First-principles data

formula  space group  case  method  remark  result  experimental value
BaPd3Cu2  P6/mmm  -  r2SCAN  -  magnetic moment per atom 0.00 μ_B/atom  -
Ag4O2N2S  Pna21  -  r2SCANh  -  magnetic moment per atom 0.00 μ_B/atom  -
Tl2ScSbSe4  R-3m  -  a fit to the RPA's screening (on r2SCAN's bands)  -  range-separation parameter of the model dielectric function 1.19 Å⁻¹  -
Ba2Rh2In  C2/c  -  r2SCAN  -  ΔE for the lowest-energy site swap of two unlike atoms 0.99 eV  -
BaSm2ZnSe5  I4/mcm  -  r2SCAN+rVV10  -  mass density 6.47 g cm⁻³; decomposition energy ΔE_d (compound minus competing phases) 41 meV/atom  -
Pr4YAu2Bi  I4/mcm  neutral bismuth-site vacancy  r2SCAN+rVV10  4f moments left out  change in net magnetic moment per vacancy 0.00 Bohr magnetons  -
TaNbCu2Al2  Amm2  -  r2SCAN  -  volume 14.4 Å3/atom  -
TiCoPtGa  F-43m  -  r2SCAN  the magnetic order is undecided  magnetic moment per atom 0.50 μ_B/atom  -
Li2LaOs2O7  Cmc21  -  r2SCAN  -  maximum on-site magnetic moment 1.03 Bohr magnetons; μ_0M 0.00 T; energy change from FM to the most stable non-FM ordering -83 meV per magnetic atom  -
(11-20) Co4Ge surface  R-3m  -  r2SCAN  -  vacuum work function 4.72 eV  -
Zr6Zn23Si  Fm-3m  -  r2SCAN  -  rigidity modulus 69 GPa; E-modulus 173 GPa  -
B2AsP  I-42d  -  HSE06+D3  -  calculated bandgap 1.83 eV  -
AgOsO3  R-3c  -  r2SCAN  -  calculated direct gap E_g^dir 0.63 eV  -
BeSiN2  Pmc21  -  HSE06, of the electrons alone, at long wavelengths  -  index of refraction 2.056; n_max − n_min 0.052  -
Sr2Al4PoTe7  C2  carriers: holes  HSE06 with spin-orbit coupling where it matters, at 300 K  -  valence-band DOS effective mass m_d* from HSE06 0.67 m_e  -
MgZnGaS3Cl  Pc  -  a hybrid's calculation of manganese's light (HSE06 ΔSCF on r2SCAN+U's structure, scaled to measurement)  -  Mn²⁺ photoluminescence (PL) energy 1.71 eV  -
Na2VO3  Cmc2_1  -  r2SCAN  the magnetic order is undecided  magnetic moment per atom 0.17 μ_B/atom  -
TiBe3  P63/mmc  -  r2SCAN  -  average vacancy-set energy 1.90 eV  -
Cr7C5  C2/m  -  r2SCAN  -  rigidity modulus 109 GPa; E-modulus 268 GPa  -
Ba3GeO  R-3  -  r2SCAN+rVV10  -  mass density 4.98 g cm⁻³; cohesive energy of the solid 4.03 eV per atom; density of states at the Fermi level 0.188 per eV per atom  -
V17Si40  C222  -  r2SCAN  -  degree of elongation of the equilibrium particle shape 1.01; degree of flatness of the equilibrium particle shape 3.64; Wulff area ratio A_{hkl}/A_total for the dominant form 66 %; mean surface energy of the equilibrium morphology 1.02 J/m2  -
Ba8O(O2)7  C2/m  -  r2SCAN  -  K_0 75 GPa  -
Li3ThSnAs3  R-3m  -  HSE06  -  calculated direct gap E_g^dir 0.76 eV  -
Pt2AuAl  Pmma  -  r2SCAN  -  K_0 201 GPa  -
spinel ZnSc2Se4  -  -  G0W0@r2SCAN (with r2SCAN's spin-orbit coupling added)  -  calculated energy difference between the lowest direct and fundamental quasiparticle gaps (G₀W₀ including spin–orbit coupling) 0.00 eV  -
La3Th2Ti2N8  I4/mmm  -  r2SCAN  -  magnetic moment per atom 0.00 μ_B/atom  -
(211) Ho2Pt surface  I4/mcm  -  r2SCAN  -  surface energy per unit area 1.08 J/m2  -
SiC  Pnma  -  r2SCAN  -  energy of the next band above the CBM at the same k-point, relative to the CBM 0.04 eV; minimum splitting between the top two valence bands near the VBM 0.00 eV; smallest principal effective mass of holes 0.79 m_e; hole effective mass in the heaviest direction 2.69 m_e; splitting between the spin-up and spin-down valence band maxima 0.00 eV; energy separation to the next band at the valence band maximum 0.02 eV  SiC (alpha, wurtzite, P63mc): hole mass 1 m_e (300 K)
NaSiSe2  P2/m  -  r2SCAN+rVV10  -  mass density 3.46 g cm⁻³; cohesive energy of the solid 3.58 eV per atom  -
CoNiAlSi2  P3m1  -  r2SCAN  -  K_0 191 GPa  -
ThRu2Ge2  I4/mmm  elements: metals  r2SCAN  -  ΔE for the lowest-energy site swap of two unlike atoms 3.51 eV  -
Zr3Te2  I4/mmm  -  r2SCAN  -  magnetic moment per atom 0.00 μ_B/atom  -